Ca2CdAsBi [Cmc21]
functional: DFT-LDA
remark: doubtful: it includes the strain energy of another functional's geometry
formation energy: -0.86 eV/atom

Rb2HgSnSe4 [I-42m]
functional: hybrid DFT (HSE06)
formation energy: -0.83 eV/atom

Ti₂SiMoC₄ [P3m1, trigonal], (0001)-plane biaxial strain: -3%
functional: hybrid DFT (HSE06)
computed band gap: 0.00 eV

hafnium titanium vanadium oxide (Hf₂TiVO₈) [C2/m, monoclinic]
functional: DFT (PBEsol)
computed band gap: 0.00 eV

magnesium scandium nitride (Mg₄Sc₂N) [I4/mmm, tetragonal]
functional: DFT (PBEsol)
bulk modulus: 57 GPa

lanthanum scandium zinc nitride (LaSc₂ZnN) [P4/mmm, tetragonal]
functional: mBEEF
formation energy: -0.83 eV/atom

strontium manganese nitride (Sr₃MnN₃) [P6₃/m, hexagonal], (0001)-plane biaxial strain: +1%
functional: DFT (r2SCAN)
volume: 19.4 Å³/atom

ordered Mg₀.₂Zn₀.₈S₀.₈Te₀.₂ [Imm2, orthorhombic]
functional: PET-OMat-S (machine-learned potential)
shear modulus (Hill average): 25.09 GPa
Young's modulus (Hill average): 65.95 GPa
Poisson's ratio (Hill average): 0.314
longitudinal speed of sound in a polycrystal: 4.816 km/s
transverse speed of sound in a polycrystal: 2.508 km/s
elastic Debye temperature: 295.7 K

Ga4Al4AsPSb6 [Cm]
functional: DFT (r2SCAN)
shortest distance from Sb to its first shell of neighbours: 2.626 Å
longest distance from Sb to its first shell of neighbours: 2.680 Å

Ti6AgSe8 [R-3]
functional: DFT (PBEsol)
bulk modulus: 55 GPa

NaAgTlAlS4 [I-4]
functional: PET-OMat-S (machine-learned potential)
formation energy: -0.66 eV/atom

AsS₂ [C2/m, monoclinic]
functional: HSE06+D3(BJ)
volume: 19.2 Å³/atom

In4SiS3 [Pmmm]
functional: HISS+SOC
density of states within about 0.4 eV of the Fermi level: 0.234 states/eV per atom

AgCuBrI [P3m1, trigonal]
functional: RPA@r²SCAN
formation energy: -0.47 eV/atom

MnAl [P4/mmm]
functional: WC
density of states within about 0.2 eV of the Fermi level: 0.538 states/eV per atom
mean Fermi velocity: 4.695 10⁵ m/s
spin polarisation near the Fermi level: -39.07 %
largest spin moment on one atom: 2.190 μB
expt.: MnAl (τ, P4/mmm): ordered moment 1.94 μB (for Mn)

Ca4PbBi2O2 [Pmm2]
functional: DFT (r2SCAN)
computed smallest direct gap: 1.244 eV

zirconium mercury antimonide (ZrHg₂Sb) [I4̄m2, tetragonal], (001) biaxial strain, ε_∥ = -2.4%, ε_⊥ = 0
functional: DFT-LDA
density of states within about 0.2 eV of the Fermi level: 0.446 states/eV per atom
mean Fermi velocity: 4.795 10⁵ m/s
energy relative to the unstrained cell: 20.05 meV/atom
mean in-plane stress, positive in tension: -6.874 GPa

MgB₂GeO₆ [R3̄, rhombohedral]
functional: r²SCAN+rVV10
median energy of the optical transitions: 12.85 eV

W4Mo3 [I4/mmm]
functional: PBEsol+DMFT
largest lasting moment of a d shell in the paramagnet: 0.048 μB
largest instantaneous moment of a d shell: 1.732 μB
mass enhancement of the quasiparticles: 1.044

C2H12In2N2 [P21/c]
functional: HSE06+BSE
binding energy of the lowest direct exciton: 0.985 eV
energy of the lowest bright exciton: 4.291 eV
refractive index at 589 nm with excitons: 1.875

Zr₄Mn₂Ir₄NiPtAl₄ [I4̄2m, tetragonal]
functional: MACE-MPA-0 (machine-learned potential)
volume: 15.8 Å³/atom

CdGe2O2Cl2 [C2/m]
functional: rev-vdW-DF2
hole mass (harmonic mean over directions): 1.877 m_e

cesium rubidium iron fluoride (Cs₂RbFeF₆) [I4/m, tetragonal], ↑↓↑↓ spin stacking of (101) planes
functional: DFT (r2SCAN)
net magnetic moment: 0.00 μB/atom

Mg₂PN₃ [Cmce, orthorhombic]
functional: DFT (PBEsol)
computed band gap: 3.15 eV
expt.: Mg2PN3 (Cmc21): band gap 5.0 eV (powder, diffuse reflectance)

Hf2WNi4Ge4 [Immm]
functional: SOGGA11
density of states within about 0.4 eV of the Fermi level: 0.597 states/eV per atom

Zr₂Ag₂Mg₃Sn intermetallic [Fmmm, orthorhombic]
functional: SevenNet-0 (machine-learned potential)
bulk modulus: 77 GPa

ZrPd₆Ga intermetallic [Amm2, orthorhombic], (001) biaxial strain, ε_∥ = +1.5%, ε_⊥ = 0
functional: HISS
computed band gap: 0.00 eV

uranium germanide (UGe₂) [Cmmm, orthorhombic]
functional: hybrid DFT (HSE06)
net magnetic moment: 0.64 μB/atom
expt.: saturation moment per atom 0.467 μB

MgHg2Te3 [P-3m1]
functional: PBEsol+D3(BJ)
remark: doubtful: it includes the strain energy of another functional's geometry
formation energy: -0.25 eV/atom

SrMnGa3 [Pm-3m]
functional: PBE0-1/3
net magnetic moment: 0.00 μB/atom

yttrium tungsten oxide (YWO₄) [I4₁/a, tetragonal], at 9 GPa
functional: DFT (PBEsol)
volume: 11.3 Å³/atom

In₆S₂OSe₆ [Imm2, orthorhombic]
functional: GW (G₀W₀@r²SCAN)
computed band gap: 2.22 eV